Simulation summary

W$_2$NbGe$_3$Si$_3$ (space group I4mm), +1% biaxial strain in the (100) plane | r²SCAN (remark: doubtful) | elastic strain energy: 2.896 meV/atom
L12 Pt$_3$Ag (space group Pm$\bar{3}$m), -3% uniaxial strain along [001] | GGA-PBE | D(E) averaged from about 0.2 eV below to about 0.2 eV above E$_F$: 0.951 states/eV per atom | average Fermi velocity: 4.022 10⁵ m/s | elastic strain energy: 4.743 meV/atom | stress along the uniaxial loading direction (positive for tension): -2.962 GPa
intermetallic FeCoNi$_2$ (space group Cmmm), on the lattice of FeCoPt2 | rSCAN | net spin moment: 1.66 μ_B/atom
SrZnTe$_2$ (strontium zinc telluride) (space group P3m1), at 0.5 GPa | GGA-PBE | average volume per atom: 38.9 Å^3/atom
Sn$_2$SSe$_3$ (space group P3m1), at 1.5 GPa | PBE+D3(BJ) | relative volume change: -4.175 %
K$_3$NaCrCl$_6$ (potassium sodium chromium chloride) (space group R$\bar{3}$m), at 4 GPa | GGA-PBEsol | D(E) averaged from about 0.4 eV below to about 0.4 eV above E$_F$: 0.214 states/eV per atom | spin polarization near E$_F$: 100 % | largest on-site spin moment: 3.571 Bohr magnetons
VCl$_2$ (vanadium chloride) (space group C2/m), -1% biaxial strain in the (001) plane | PBE+D3(BJ) (remark: doubtful) | m$_e$*: 1.69 m0
GaIn$_3$PAs$_3$ (space group Pmm2) | GGA-PBEsol | formation energy per atom: -0.21 eV/atom
In2AlN3 (space group Cmc21) | PBE+D4 | m$_e$*: 0.11 m0
spinel Ti$_2$LiO$_4$ | r²SCAN | D(E) averaged from about 0.4 eV below to about 0.4 eV above E$_F$: 0.327 states/eV per atom
TaMoN$_2$ (tantalum molybdenum nitride) (space group P3m1) | GGA-PBE | D(E) averaged from about 0.2 eV below to about 0.2 eV above E$_F$: 0.329 states/eV per atom
rock-salt NbC (space group Fm-3m), at 3 GPa | RPBE | average volume per atom: 11.3 Å^3/atom; vs experiment: NbC (Fm-3m) at ambient pressure: volume 11.16 Å³/atom (diffraction)
Cd$_2$SSe (space group Cm), Cm order with 56% unlike pairs | revPBE+D3(BJ) | average volume per atom: 26.7 Å^3/atom
PdNiSi (palladium nickel silicide) (space group P$\bar{6}$2m) | GGA-PBE | average volume per atom: 12.8 Å^3/atom
YScN$_2$ (yttrium scandium nitride) (space group P4/mmm) | r²SCAN | average volume per atom: 13.2 Å^3/atom
intermetallic AgCo$_2$Sn (space group F$\bar{4}$3m) | GGA-PBEsol | net spin moment: 0.72 μ_B/atom
AlNa$_2$BC$_2$ (space group P$\bar{6}$m2), at 6 GPa | LDA | calculated band-gap energy: 0.00 eV
Co$_4$HfZrSi$_4$ (cobalt hafnium zirconium silicide) (space group C2/m) | rSCAN | D(E) averaged from about 0.2 eV below to about 0.2 eV above E$_F$: 0.456 states/eV per atom
Zn$_4$Cd$_2$PbSnTe$_8$ (space group Pm), -1.2% biaxial strain in the (010) plane | PET-MAD-S 1.6 (machine-learned potential) | average volume per atom: 32.3 Å^3/atom
ReO3-type WO$_3$, -3% uniaxial strain along [001] | GGA-PBEsol (remark: without LO-TO splitting) | highest Γ-point phonon frequency: 718 cm-1
ZnNiSiO$_4$ (space group Pnma) | PBE+U | formation energy per atom: -2.23 eV/atom
Pb6S3Se2Te (space group P2/m) | PET-OMat-S (machine-learned potential) | formation energy per atom: -0.50 eV/atom
antifluorite Na$_2$O | GGA-PBE | static dielectric constant: 7.6; vs experiment: static permittivity 15 (at 450 MHz)
C40 TaSi$_2$ (space group P6$_2$22) | r2SCAN+rVV10 | average volume per atom: 14.4 Å^3/atom; vs experiment: volume 14.47 Å³/atom (diffraction)
Sc2Ge2Te5 (space group P-3m1) | LDA | hole effective mass (harmonic mean over directions): 0.747 m0
W$_2$CoSi (tungsten cobalt silicide) (space group F$\bar{4}$3m) | GGA-PBE | formation energy per atom: 0.13 eV/atom
ZnSnN$_2$ (zinc tin nitride) (space group P$\bar{6}$m2) | PBE+D3 (remark: doubtful: it includes the strain energy of another functional's geometry) | formation energy per atom: 0.72 eV/atom
Na4Mn4PAs3 (space group P4mm) | PW91 | net spin moment: 0.00 μ_B/atom
intermetallic Fe$_2$Pt$_3$Pd$_3$ (space group P4mm) | EAM (force field) | average volume per atom: 13.9 Å^3/atom
GaAlN$_2$ (gallium aluminum nitride) (space group P3m1), -2.25% uniaxial strain along [11-20] | GW (G₀W₀@PBE) | calculated direct band gap: 4.411 eV
BaPbZr$_2$O$_6$ (barium lead zirconium oxide) (space group Cm), -1.5% biaxial strain in the (100) plane | mBJ (remark: doubtful) | hole effective mass (harmonic mean over directions): 1.769 m0
intermetallic TaAg (space group Cmmm) | PET-OMat-S (machine-learned potential) | average volume per atom: 17.8 Å^3/atom